DFT (r2SCAN) gives SrB2S4 [P21/c] (at 600 K) a lattice heat conductivity of 1.3 W/m·K, a kL (no isotope scattering) of 1.3 W/m·K, a phonon thermal conductivity for a grain size of 100 nm of 1.1 W/m·K, a lattice component of thermal diffusivity of 0.62 mm²/s, a constant-volume volumetric heat capacity ρc_v of 2.02 MJ/(m³ K) and a heat-capacity-weighted relative anharmonic linewidth (% of phonon frequency) of 3.6. DFT (r2SCAN) predicts that Cu2ZrTe2S [C2/m] (at T = 300 K) has a lattice heat conductivity of 2.9 W/m·K, a kL (no isotope scattering) of 2.9 W/m·K, a phonon thermal conductivity for a grain size of 100 nm of 1.7 W/m·K, a lattice component of thermal diffusivity of 1.7 mm²/s, a constant-volume volumetric heat capacity ρc_v of 1.67 MJ/(m³ K) and a heat-capacity-weighted relative anharmonic linewidth (% of phonon frequency) of 2.8. r²SCAN+rVV10 gives Ba2SrIn2As4 [C2/m] (at T = 600 K) a lattice heat conductivity of 0.86 W/m·K, a kL (no isotope scattering) of 0.86 W/m·K, a phonon thermal conductivity for a grain size of 100 nm of 0.73 W/m·K, a lattice component of thermal diffusivity of 0.62 mm²/s, a constant-volume volumetric heat capacity ρc_v of 1.38 MJ/(m³ K) and a heat-capacity-weighted relative anharmonic linewidth (% of phonon frequency) of 4.9. DFT (r2SCAN) gives CaAlGeF [P4/nmm] (at T = 300 K) a phononic part of the thermal conductivity for heat flow along the crystallographic a axis of 6.8 W/m·K, a lattice thermal conductivity along the b axis of 6.8 W/m·K and a κ_lat (c axis) of 2.8 W/m·K. DFT (r2SCAN) gives Li3AlH6 [R-3] (at 300 K) a lattice heat conductivity of 7.0 W/m·K, a kL (no isotope scattering) of 7.0 W/m·K, a phonon thermal conductivity for a grain size of 100 nm of 5.2 W/m·K, a lattice component of thermal diffusivity of 3.0 mm²/s, a constant-volume volumetric heat capacity ρc_v of 2.29 MJ/(m³ K) and a heat-capacity-weighted relative anharmonic linewidth (% of phonon frequency) of 5.4. DFT (r2SCAN) gives Be4Te3Se [P-4m2] (at T = 300 K) a phononic part of the thermal conductivity for heat flow along the crystallographic a axis of 44 W/m·K, a lattice thermal conductivity along the b axis of 44 W/m·K and a κ_lat (c axis) of 30 W/m·K. DFT (r2SCAN) gives BaAl2Sb2O7 [R32] (at T = 300 K) a phononic part of the thermal conductivity for heat flow along the crystallographic a axis of 3.2 W/m·K, a lattice thermal conductivity along the b axis of 3.2 W/m·K and a κ_lat (c axis) of 2.1 W/m·K. r²SCAN+U gives MoPO4 [Cmcm] (at T = 300 K) a phononic part of the thermal conductivity for heat flow along the crystallographic a axis of 32 W/m·K, a lattice thermal conductivity along the b axis of 20 W/m·K and a κ_lat (c axis) of 25 W/m·K. r²SCAN+rVV10 gives Gd2Cl3 [C2/m] (at T = 600 K) a phononic part of the thermal conductivity for heat flow along the crystallographic a axis of 1.1 W/m·K, a lattice thermal conductivity along the b axis of 2.6 W/m·K and a κ_lat (c axis) of 0.99 W/m·K. r²SCAN+U gives Mg7NiO8 [P4/mmm] (at T = 300 K) a phononic part of the thermal conductivity for heat flow along the crystallographic a axis of 36 W/m·K, a lattice thermal conductivity along the b axis of 36 W/m·K and a κ_lat (c axis) of 34 W/m·K. r²SCAN+rVV10 predicts that YBiS3 [P21/m] (at T = 600 K) has a lattice thermal conductivity along the b axis of 3.0 W/m·K. DFT (r2SCAN) predicts that ScNbPd2Sn2 [Pmn21] (at T = 600 K) has a phononic part of the thermal conductivity for heat flow along the crystallographic a axis of 5.3 W/m·K, a lattice thermal conductivity along the b axis of 4.5 W/m·K and a κ_lat (c axis) of 5.3 W/m·K. DFT (r2SCAN) predicts that Ca4GeSi [R-3m] (at T = 600 K) has a lattice heat conductivity of 2.6 W/m·K, a kL (no isotope scattering) of 2.6 W/m·K, a phonon thermal conductivity for a grain size of 100 nm of 2.2 W/m·K, a lattice component of thermal diffusivity of 2.0 mm²/s, a constant-volume volumetric heat capacity ρc_v of 1.33 MJ/(m³ K) and a heat-capacity-weighted relative anharmonic linewidth (% of phonon frequency) of 4.1. DFT (r2SCAN) predicts that SrBeF4 [P21/c] (at T = 300 K) has a phononic part of the thermal conductivity for heat flow along the crystallographic a axis of 1.3 W/m·K, a lattice thermal conductivity along the b axis of 1.3 W/m·K and a κ_lat (c axis) of 1.3 W/m·K. DFT (r2SCAN) gives ZnAlBS4 [I-4] (at T = 600 K) a phononic part of the thermal conductivity for heat flow along the crystallographic a axis of 6.0 W/m·K, a lattice thermal conductivity along the b axis of 6.0 W/m·K and a κ_lat (c axis) of 7.3 W/m·K. When SrSnO3 (Pnma) is measured, the thermal conductivity is 4.5 W/(m K) (polycrystal, 295 K). DFT (r2SCAN) predicts that orthorhombic SrSnO3 [Pnma] (at T = 300 K) has a lattice heat conductivity of 4.9 W/m·K, a kL (no isotope scattering) of 4.9 W/m·K, a phonon thermal conductivity for a grain size of 100 nm of 3.5 W/m·K, a lattice component of thermal diffusivity of 1.9 mm²/s, a constant-volume volumetric heat capacity ρc_v of 2.53 MJ/(m³ K) and a heat-capacity-weighted relative anharmonic linewidth (% of phonon frequency) of 2.7.